crystal & space group & system & theory & remark & result & experimental value \\
\hline
HfN & P63/mmc & (10-10) surface, 10.9 Å film & PBE & - & γ$_{surf}$ 2.0 J m-2 & - \\
AuCdSn$_2$ & P$\bar{3}$m1 & (10$\bar{1}$0) slab, t$_{film}$ = 11.7 Å & PBEsol & - & nearest-neighbor distance averaged over all atoms 2.786 Å; slab thickness between the outermost nuclei 9.950 Å; min. internuclear distance 2.762 Å & - \\
TaVN$_2$ & Imm2 & (100) slab, t$_{film}$ = 5.7 Å & SevenNet-l3i5 (machine-learned potential) & - & γ$_{surf}$ 2.5 J m-2 & - \\
orthorhombic BaCl$_2$ & - & - & PET-OMat-S+D3(BJ) (machine-learned potential) & - & cell volume per atom 29 A^3/atom & volume 29.24 Å³/atom (diffraction) \\
C$_2$Si$_3$ & Cm & - & PBEsol & - & cell volume per atom 12 A^3/atom & - \\
TiO$_2$ & - & (001) slab, about 9 Å thick, with selenium in place of the outermost oxygen & RPBE & - & electron affinity χ 4.9 eV & - \\
Zr$_2$TaNbN$_4$ & Pmm2 & Ti$_{\mathrm{Nb}}$, 1 in every 4 substituted & PBEsol & - & energy of substitution -0.8 eV & - \\
Sc$_2$Pt$_3$Si$_2$ & Pbam & neutral Pt$_{\mathrm{Si}}$, 28-atom simulation cell & PBE & - & mean radial displacement of the defect's first coordination shell (positive outward) 0.043 Å; largest displacement of a host atom 0.396 Å & - \\
L10 NiPt & P4/mmm & (101) surface, 4.3 Å film & PBE & - & γ$_{surf}$ 1.7 J m-2 & - \\
PtInAl & F$\bar{4}$3m & - & PBE & - & cell volume per atom 20 A^3/atom & - \\
BaSrPI & R3m & - & MACE-MPA-0 (machine-learned potential) & - & cell volume per atom 38 A^3/atom & - \\
Nb$_2$AsP & Imm2 & - & PBEsol & doubtful: it includes the strain energy of another functional's geometry & ΔH$_f$ -0.9 eV atom⁻¹ & - \\